Computed values

Compound	Space group	Functional	Remark	E_form [eV per atom]	experimental value
tetragonal thallium indium diselenide	I4/mcm	r²SCAN, corrected for spin-orbit coupling	-	-0.64	-
beta-potassium hexafluoroaluminate	-	LAK	-	-3.52	K3AlF6 (I41/a): formation enthalpy = -3330 kJ/mol (298 K, thermochemical tables)
CsCdInTe3	C2/c	HSEsol	-	-0.76	-
orthorhombic platinum silicide	Pnma	r²SCAN	-	-0.69	formation enthalpy = -120 kJ/mol (298.15 K)
barium hydride	Pnma	GGA-PBE	-	-0.51	formation enthalpy = -171.5 kJ/mol, or -0.5925 eV/atom (orthorhombic, 298 K)
EuZnGeS4	Fddd	LDA	-	-1.02	-
Fe2Ge3	P-4c2	GGA-PBEsol	-	-0.21	-
rocksalt ytterbium telluride	-	PBE+D3	-	-1.56	-
SrSn2Se4	Fdd2	r²SCAN0	it relaxed far from the starting structure	-1.00	-
L21 Ni2MnIn	-	PBE+D3	-	-0.09	formation enthalpy = -98 kJ/mol (give or take 0.021, by direct reaction calorimetry)
CeIr2	Fd-3m	vdW-DF2	-	-0.88	-
dinickel boride	I4/mcm	r²SCAN+rVV10	-	-0.30	formation enthalpy = -63.8 kJ/mol (tetragonal, 298 K)
BaCu2GeS4	P3_121	B3LYP	-	-1.00	-
chalcopyrite AgInSe2	I-42d	r²SCAN+D4	-	-0.52	formation enthalpy = -241.8 kJ/mol
orthorhombic calcium stannate	-	B3LYP	-	-2.37	-
NbNi3	Pmmn	r²SCAN-L	-	-0.28	formation enthalpy = -130 kJ/mol (give or take 0.049, by calorimetry)
half-Heusler TiCoSb	F-43m	vdW-DF2	-	-0.48	-
TbPO4	I41/amd	PBE0	-	-3.21	formation enthalpy = -1969 kJ/mol (powder, 298.15 K, oxide-melt solution calorimetry)
MnP-type palladium monogermanide	Pnma	RPBE	-	-0.43	-
PrPt	Pnma	r²SCAN-L	-	-1.22	PrPt (Cmcm): formation enthalpy = -206.9 kJ/mol (298 K, high temperature calorimetry)
NbAu2	P6/mmm	vdW-DF2	-	-0.04	-
matlockite-type strontium fluorochloride	-	r²SCAN	-	-3.61	-
K2AgVS4	Fddd	rev-vdW-DF2	-	-1.00	-
CeWO4Cl	Pc	B3LYP	-	-2.88	-